formula  space group  case  method  calculated band gap [eV]  measured
RbMgAuSe2  #67  -  hybrid DFT (HSE06)  3.00  -
HfIr2Ga  #139  (001) in-plane biaxial strain of -2.4%, no out-of-plane cell relaxation  HSE03+SOC  0.00  -
Ti2SSe2Te  P3m1  -  HSEsol  0.00  -
RbTlPdF3Br  #6  -  hybrid DFT (HSE06)  3.17  -
moganite (SiO2)  C2/c  +1.5% biaxial strain in the (100) plane  r2SCAN+rVV10  6.53  unstrained SiO2 (phase not stated): band gap 9.0 eV (300 K)
GaSnSe3  #162  (0001) in-plane biaxial strain of +1.5%  rVV10  0.00  -
NaAuTe  #216  -  hybrid DFT (HSE06)  0.00  -
IrAsTe  #198  at the lattice parameters of IrSbTe  WC  0.71  -
1T-titanium ditelluride  -  shear strain of +3% between the [1-100] and [0001] directions  GW (G₀W₀@PBEsol)  0.00  unstrained TiTe2 (P-3m1): band gap 0 eV (metallic, no gap)
VIr2Zn  #123  at p = 4 GPa  TM  0.00  -
InAlP2  P-4m2  +1% biaxial strain in the (001) plane  WC  1.55  Al0.5In0.5P (alloy, F-43m): smallest direct gap 2.69 eV (film, 5 K)
NiAs-type NbS  P63/mmc  -  DFT (r2SCAN)  0.00  -
NiAgIn4  P4/mmm  -  hybrid DFT (HSE06)  0.00  -
Au3Cu  P63/mmc  -  hybrid DFT (HSE06)  0.00  Au3Cu (ordered L1_2, Pm-3m): band gap 0 eV (metallic, no gap)
Zn2Ge2P3Sb  C2  -  hybrid DFT (HSE06)  1.42  -
Zn4TaPN6  #8  at the lattice parameters of Zn4AsPN6  DD-r2SCANH  4.16  -